Simulation summary

compound	symmetry	system	method	remark	result	experiment
monoclinic Rb4AuICl2	#10	-	HSE06+BSE	-	binding energy E_bind of the lowest momentum-direct exciton 1.500 eV	-
monoclinic Nb4C2SeSTe2	#8	(100)-plane biaxial strain: +1.5%, cell clamped out of plane	r2SCAN+D3(BJ)	without LO-TO splitting	highest Γ-point phonon frequency 570 1/cm	-
tetragonal HfZrSn2S8	#119	-	PBEsol	without LO-TO splitting	highest Γ-point phonon frequency 427 1/cm	-
monoclinic In3NPSb	#8	-	HSE06	-	DOS near E_F (about ±0.4 eV) 0.130 states/eV per atom	-
Zr2PdSb3	P-4m2	-	WC	-	calculated energy band gap 0.00 eV	-
Cs4PdPtH4	Cmmm	-	r2SCAN+SOC	-	cell volume per atom 26.6 Å³/atom	-
trigonal TaWSi2C4	#156	-	r2SCAN	-	lowest zone-center optical phonon frequency (negative if imaginary) 78.25 1/cm	-
orthorhombic Rb2PdO2	#71	-	r2SCAN+rVV10	-	calculated smallest direct gap 1.696 eV	-
orthorhombic Sr2La2NaLiS2Se4	#38	-	MS0	doubtful: it includes the strain energy of another functional's geometry	formation energy from the elements -1.95 eV per atom	-
tetragonal LaIrAs	#109	(100)-plane biaxial strain: +2%, cell clamped out of plane	revTPSS	-	calculated energy band gap 0.00 eV	unstrained LaIrAs (I41md): band gap = 0 eV (a metal, no gap)
hexagonal FrScTe2	#194	-	PBEsol	-	lowest zone-center optical phonon frequency (negative if imaginary) 31.43 1/cm	-
tetragonal NaAlSe2	#122	-	GW (G0W0 from HSE06)	-	calculated energy band gap 4.64 eV	-
monoclinic MgZnHgO3	#10	ε = +2% along [001], all other strain components zero	MS2	-	calculated smallest direct gap 1.046 eV	-
trigonal KGeSb	#156	-	r2SCAN	-	cell volume per atom 31.9 Å³/atom	-
trigonal Hg3Zn3SeTe5	#156	-	PBEsol	-	elastic modulus C44 14.80 GPa; Hill-averaged Poisson ratio 0.336; longitudinal wave velocity of the polycrystalline aggregate 3.127 km/s; polycrystalline transverse sound velocity 1.554 km/s; θ_D^el 166.7 K	-
tetragonal Y4NbV3Si4	#121	in the unit cell of Sc4NbV3Si4	BEEF-vdW	-	magnetic moment 0.04 μB/atom	-
ZnHfN2	P3m1	-	B1WC	-	calculated energy band gap 3.40 eV	-
tetragonal Cu2ZnTiS4	#121	-	N12	doubtful	mean clamped-ion dielectric constant 9.910; n_∞ (orientational average) 3.148	-
Li2O	Pnma	-	LDA	doubtful: it includes the strain energy of another functional's geometry	formation energy from the elements -2.05 eV per atom	Li2O (cubic, Fm-3m): formation enthalpy = -597.9 kJ/mol (298.15 K)
orthorhombic TiRuAl4	#38	-	r2SCAN	-	DOS near E_F (about ±0.2 eV) 0.423 states/eV per atom; polarization-averaged intraband plasma energy 4.085 eV; mean ρ_0 × λ over crystal directions 14.78 10⁻¹⁶ Ω m²	-
Mn2GeS4	I-42m	-	r2SCAN	doubtful: it relaxed to a cell whose proportions differ from the given one's by over 8%	cell volume per atom 22.9 Å³/atom	Mn2GeS4 (Pnma): volume = 20.55 Å³/atom (diffraction)
rhombohedral Cs5CuSbAs	#160	-	PET-OMat-S (machine-learned potential)	-	formation energy from the elements -0.32 eV per atom	-
MgCd4O5	I4/m	-	TM	doubtful: the gap is so narrow that the bands may be crossed or inverted	calculated energy band gap 0.03 eV	-
triclinic MnSnF6	#2	-	PBEsol	-	formation energy from the elements -2.43 eV per atom	-
tetragonal BeSiSb2	#122	-	PBEsol	-	θ_D^el 333.1 K	-
orthorhombic Sn5PbSiO8	#44	-	PBEsol	-	highest zone-center phonon frequency of the computed cell 828.4 1/cm	-
monoclinic N2S3O	#9	P = 2 GPa	r2SCAN+D3(BJ)	-	calculated energy band gap 2.23 eV	-
orthorhombic copper germanium selenide	-	-	PET-OMat-S (machine-learned potential)	-	lowest zone-center optical phonon frequency (negative if imaginary) 52.33 1/cm	-
orthorhombic Mg2Zn2STe3	#25	uniaxial strain ε = +3% along [100]	r2SCAN	-	distance from S to its farthest first-shell neighbor 2.509 angstrom; mean transverse normal strain -0.870 %	-
trigonal AlB2P2Sb	#156	-	HSE06	doubtful: it includes the strain energy of another functional's geometry	formation energy from the elements -0.07 eV per atom	-
rhombohedral LaCaPtAl	#160	-	PBEsol	-	cell volume per atom 29.4 Å³/atom	-
tetragonal Au2ZnSiTe4	#82	-	r2SCAN	-	lowest zone-center optical phonon frequency (negative if imaginary) 17.23 1/cm	-